DFT results

compound, symmetry, system, method, result, experimental value
pyrite-type MgTe2, Pa-3, -, r²SCAN, calculated density 5.234 g/cm³; average nearest-neighbor distance 2.833 angstrom; length of lattice vector a 7.079 angstrom; average Te nearest-neighbor distance 2.767 angstrom, a = 7.025 Å (diffraction)
MgTa2O6, Amm2, -, HSE06, calculated density 5.188 g/cm³; average nearest-neighbor distance 1.864 angstrom; length of lattice vector a 5.491 angstrom; cell parameter along the b axis 5.516 angstrom; cell parameter along the c axis 10.19 angstrom; average distance from the Ta site to the atoms in its nearest-neighbour shell 1.890 angstrom, -
Zr2IClBr4, "Pm, no. 6", -, r2SCAN+D3(BJ), calculated density 4.268 g/cm³; average nearest-neighbor distance 2.674 angstrom; length of lattice vector a 6.769 angstrom; cell parameter along the b axis 6.274 angstrom; cell parameter along the c axis 6.870 angstrom; lattice angle β of the conventional cell 117.6 °, -
Mg3LiRbO4, "Cm, no. 8", -, HSE06, calculated density 3.337 g/cm³; average nearest-neighbor distance 2.059 angstrom; length of lattice vector a 11.42 angstrom; cell parameter along the b axis 3.439 angstrom; cell parameter along the c axis 8.033 angstrom; lattice angle β of the conventional cell 133.6 °, -
Nb6CN5, Amm2, -, r²SCAN, calculated density 7.642 g/cm³; average nearest-neighbor distance 2.084 angstrom; length of lattice vector a 5.828 angstrom; cell parameter along the b axis 9.126 angstrom; cell parameter along the c axis 5.226 angstrom; average distance from the Nb site to the atoms in its nearest-neighbour shell 2.153 angstrom, -
Zr6N, "P-31m, no. 162", -, r²SCAN, calculated density 6.429 g/cm³; average nearest-neighbor distance 2.257 angstrom; length of lattice vector a 5.684 angstrom; cell parameter along the c axis 5.182 angstrom; average distance from the Zr site to the atoms in its nearest-neighbour shell 2.257 angstrom, -
WAs2, "P6_3/mmc, no. 194", -, r²SCAN, calculated density 9.590 g/cm³; average nearest-neighbor distance 2.458 angstrom; length of lattice vector a 3.503 angstrom; cell parameter along the c axis 10.88 angstrom; average W-site bond length (6 nearest neighbors) 2.521 angstrom, -
NbHf2C2, "R-3m, no. 166", -, GGA-PBEsol, calculated density 11.33 g/cm³; average nearest-neighbor distance 2.225 angstrom; length of lattice vector a 3.220 angstrom; cell parameter along the c axis 23.20 angstrom; average Nb-site bond length (6 nearest neighbors) 2.266 angstrom, -
ZrHf3O8, "P-43m, no. 215", -, r²SCAN, calculated density 9.620 g/cm³; average nearest-neighbor distance 2.089 angstrom; length of lattice vector a 5.069 angstrom; average Zr-site bond length (4 nearest neighbors) 2.034 angstrom, -
LaSc, "P-3m1, no. 164", -, r²SCAN, calculated density 4.963 g/cm³; average nearest-neighbor distance 3.334 angstrom; length of lattice vector a 3.517 angstrom; cell parameter along the c axis 11.49 angstrom; average Sc-site bond length (12 nearest neighbors) 3.425 angstrom, -
ZnCAs2, R-3m, -, r²SCAN, calculated density 4.465 g/cm³; average nearest-neighbor distance 1.975 angstrom; length of lattice vector a 4.032 angstrom; cell parameter along the c axis 18.00 angstrom; average distance from the As site to the atoms in its nearest-neighbour shell 1.752 angstrom, -
Mo3NbN4, I4/mmm, -, r²SCAN, calculated density 8.837 g/cm³; average nearest-neighbor distance 2.162 angstrom; length of lattice vector a 4.350 angstrom; cell parameter along the c axis 8.674 angstrom; average Mo-site bond length (6 nearest neighbors) 2.171 angstrom, -
Cu3Pt, "Pm-3m, no. 221", (001) plane strained biaxially by +1.2%, r²SCAN, calculated density 12.73 g/cm³; average nearest-neighbor distance 2.598 angstrom; minimum distance from Pt to its nearest neighbors 2.598 angstrom; longest Pt–neighbour distance in the first coordination sphere 2.636 angstrom; strain perpendicular to the (001) plane -1.725 %, -
Ba2AlBiO6, Fm-3m, -, r²SCAN, calculated density 7.503 g/cm³; average nearest-neighbor distance 2.153 angstrom; length of lattice vector a 8.128 angstrom; average Al-site bond length (6 nearest neighbors) 1.953 angstrom, -
Ga4Ni3CoGe4, "I-42m, no. 121", -, r²SCAN, calculated density 7.757 g/cm³; average nearest-neighbor distance 2.459 angstrom; length of lattice vector a 5.625 angstrom; cell parameter along the c axis 10.88 angstrom; average distance from Co to its 12 nearest neighbors 2.584 angstrom; average distance from Ni to its 12 nearest neighbors 2.593 angstrom, -
Ga5Al3Sr2S14, "P1, no. 1", -, HSE06, calculated density 2.958 g/cm³; average nearest-neighbor distance 2.303 angstrom; length of lattice vector a 6.832 angstrom; cell parameter along the b axis 9.894 angstrom; cell parameter along the c axis 9.906 angstrom; average distance from Ga to its 4 nearest neighbors 2.284 angstrom, -